DFT results

Task: estimate the r2SCAN+SOC result for Ag₃Cl₂At (Imm2).
Answer: theoretical VBM–CBM gap 0.9 eV

Task: estimate the HSE06 hybrid DFT result for Ba₂Ca₂Au₄As₃P (Cm) (external pressure of 3 GPa).
Answer: theoretical VBM–CBM gap 0.0 eV

Task: estimate the DFT (PBEsol) result for TaSn₂ (I4/mcm).
Answer: theoretical VBM–CBM gap 0.0 eV

Q: What does HSE06 hybrid DFT give for CdCuSb₂ (Amm2) (constrained to the AuCuSb₂ lattice)?
A: The theoretical VBM–CBM gap is 0.0 eV.

Task: estimate the SCAN result for MgYAg₂ (P4/mmm).
Answer: theoretical VBM–CBM gap 0.0 eV

Task: estimate the HISS result for LiLaSTe (P3m1).
Answer: theoretical VBM–CBM gap 3.2 eV

Q: What does HSE06 hybrid DFT give for BSi2P (I-42d) (+2.4% uniaxial strain along [100], other dimensions held)?
A: The theoretical VBM–CBM gap is 1.0 eV.

Task: estimate the DFT-LDA result for AuCuIn₄ (P4/mmm).
Answer: theoretical VBM–CBM gap 0.0 eV

Task: estimate the HSE06 hybrid DFT result for TiP (titanium monophosphide) (P6̄m2).
Answer: theoretical VBM–CBM gap 0.0 eV

Q: What does PBEsol+DMFT give for NiAs-type titanium arsenide (+4.5% shear deformation between [112̄0] and [11̄00])?
A: The theoretical VBM–CBM gap is 0.0 eV.

In the lab, MgTe (P63mc) shows a band gap of 3.49 eV (β, wurtzite, direct).
Task: estimate the HSE06 hybrid DFT result for wurtzite MgTe (P63mc).
Answer: theoretical VBM–CBM gap 3.3 eV

Task: estimate the HSE06 hybrid DFT result for InAl₄As₄P (R3m).
Answer: theoretical VBM–CBM gap 1.5 eV

Q: What does HSE06 hybrid DFT give for Ca₂Pd₃Si (R3̄m) (ε_biax = -1% in the (112̄0) plane)?
A: The theoretical VBM–CBM gap is 0.0 eV.

Task: estimate the WC result for Ba₂Ga₃Si (Amm2).
Answer: theoretical VBM–CBM gap 0.0 eV

Q: What does HISS+SOC give for Cu2ZnGeS3Te (Cm)?
A: The theoretical VBM–CBM gap is 1.7 eV.

In experiments on PbS0.5Se0.5 (alloy, Fm-3m), the band gap is 0.33 eV (300 K).
Task: estimate the GW (G₀W₀@PBEsol) result for Pb2SSe (P-4m2).
Answer: theoretical VBM–CBM gap 1.1 eV